Computed values

Q: What does LAK give for Ti6C5N in P-3m1 (remark: doubtful: it includes the strain energy of another functional's geometry)?
A: The E_form is -1.12 eV atom⁻¹.

Q: What does GW (G0W0 from LDA) give for Ga2AlPAs2 in P3m1 (+2.4% uniaxial strain along [0001])?
A: The calculated band gap is 1.00 eV.

Task: estimate the DFT (LDA) result for MnGeS2 in Pmmm.
Answer: net spin moment 0.00 μB/atom

Q: What does PET-OMAD-S (machine-learned potential) give for HfZr2CN2 in P3m1 (-1% biaxial strain in the (11-20) plane)?
A: The energy difference ΔE with respect to the unstrained lattice is 3.593 meV per atom and the mean in-plane normal stress in the tension-positive convention is -4.856 GPa.

Q: What does PET-OMat-S (machine-learned potential) give for TiTaNbCo9 in P4mm (-1% biaxial strain in the (001) plane)?
A: The volume is 11.7 Å³ per atom.

Q: What does DFT-PBE give for HfTa2TiSi4 in Pmm2?
A: The volume is 16.3 Å³ per atom.

Experiment gives LiMnO2 (Pmmn) an ordered moment of 3.69 μB (for Mn, at 11 K, by neutron diffraction, on a powder).
Q: What does LAK give for LiMnO2 in Pmmn (+1.5% biaxial strain in the (010) plane, other dimensions held)?
A: The largest local spin magnetic moment μ_spin is 3.635 μB.

Q: What does DFT-HSE06 give for KTlCl2 in P-3m1?
A: The calculated lowest direct band-gap energy E_dir is 4.514 eV.

Q: What does DFT-PBE give for Ge3ZrPtS7 in I4mm (remark: doubtful: the average over energy may be far from the value at the Fermi level itself, and can even change the other way)?
A: The density of states within about 0.4 eV of the Fermi energy is 0.260 states/eV per atom.

Task: estimate the DFT-r2SCAN result for 3R-MoSSe (+2% uniaxial strain along [11-20], other dimensions held) (remark: doubtful).
Answer: effective mass of electrons 0.64 m0

Task: estimate the PBE+D3(BJ) result for WReSSe3 in P3m1.
Answer: volume 18.7 Å³ per atom

Task: estimate the PET-OMAD-S (machine-learned potential) result for beta-LiAl in Fd-3m (+1% uniaxial strain along [001]) (remark: without LO-TO splitting).
Answer: top zone-centre optical mode 358 1/cm

Task: estimate the DFT-PBE result for BaSrZr2O6 in P4/mmm (P4/mmm order with 33% unlike pairs).
Answer: calculated band gap 3.28 eV

Task: estimate the DFT-PBE result for Ti3VO8 in Immm (-0.5% uniaxial strain along [010]).
Answer: lattice constant a 5.901 Å, lattice parameter b 6.499 Å, c lattice constant 6.558 Å, ρ 4.259 g/cc, average nearest-neighbour interatomic distance 1.944 Å and minimum distance from O to its nearest neighbors 1.928 Å

Q: What does PET-MAD-S 1.6 (machine-learned potential) give for Ga3PAs2 in P3m1 (+0.5% biaxial strain in the (0001) plane) (remark: without LO-TO splitting)?
A: The top zone-centre optical mode is 347 1/cm.

Q: What does DFT-PBEsol give for CdInAlO4 in R3m (+2% uniaxial strain along [11-20])?
A: The calculated band gap is 1.00 eV.

Task: estimate the MACE-MPA-0 (machine-learned potential) result for Zr4IrCu3 in P4/mmm.
Answer: volume 17.6 Å³ per atom

Q: What does DFT-PBEsol give for HfTiS2Se2 in C2?
A: The E_form is -0.99 eV atom⁻¹.

Task: estimate the PET-MAD-S 1.6+D3(BJ) (machine-learned potential) result for 4H-germanium carbide (started as P63mc (form 2)).
Answer: S-wave velocity of the polycrystalline material 5.024 km s⁻¹ and θ_D from the mean sound velocity 723.7 K

Q: What does DFT-PBE give for Sn5Ge3Si2 in Cm?
A: The E_form is 0.09 eV atom⁻¹.

Task: estimate the DFT-PBE result for Cu3Al3N2F6 in P-4m2 (at 8 GPa).
Answer: volumetric change -6.925 %

Task: estimate the r2SCAN+D3(BJ) result for Hf2ZrS2Se4 in Cm (remark: doubtful).
Answer: effective mass of electrons 0.57 m0

Task: estimate the DFT-PBE result for TaNbO5 in Pm.
Answer: volume 14.1 Å³ per atom

Q: What does r2SCAN+rVV10 give for Pb3Ga8 in Immm?
A: The density of states within about 0.4 eV of the Fermi energy is 0.351 states/eV per atom.

Task: estimate the SevenNet-0 (machine-learned potential) result for Sc2OSeTe in R3m (remark: doubtful: it includes the strain energy of another functional's geometry).
Answer: E_form -1.97 eV atom⁻¹

Q: What does MACE-MPA-0 (machine-learned potential) give for YGaN2 in R-3m?
A: The volume is 12.2 Å³ per atom.

Task: estimate the AM05 result for LiSrTiH6 in F-43m (-1% uniaxial strain along [111]).
Answer: net spin moment 0.11 μB/atom

Q: What does PET-OMAD-S (machine-learned potential) give for Sc3BAlN5 in Cm?
A: The volume is 10.3 Å³ per atom.

Q: What does GFN1-xTB (tight binding) give for B8N7P in Cm (+1.6% uniaxial strain along [100])?
A: The volume is 6.7 Å³ per atom.

Q: What does HSE06@PBE give for CaCdAsI in Pmm2?
A: The calculated lowest direct band-gap energy E_dir is 1.984 eV.

Q: What does Tersoff (force field) give for Si7C in Amm2 (-3.6% biaxial strain in the (001) plane)?
A: The energy difference ΔE with respect to the unstrained lattice is 27.83 meV per atom and the mean in-plane normal stress in the tension-positive convention is -7.401 GPa.

Experimentally, Cu (Fm-3m) has a shear modulus of 44 GPa (fcc), a Young's modulus of 129.8 GPa (isotropic), a C11 of 170 GPa (fcc) and a C12 of 121 GPa (fcc, single crystal).
Q: What does DFT-PBE give for fcc copper?
A: The density of states within about 0.2 eV of the Fermi energy is 0.304 states/eV per atom, the Fermi-surface average of v_F is 10.91 10⁵ m/s, the modulus of rigidity (Hill average) is 50.56 GPa, the isotropic Young's modulus in the Voigt–Reuss–Hill (VRH) scheme is 135.3 GPa, the elastic stiffness coefficient c11 is 173.8 GPa and the elastic stiffness coefficient c12 is 121.7 GPa.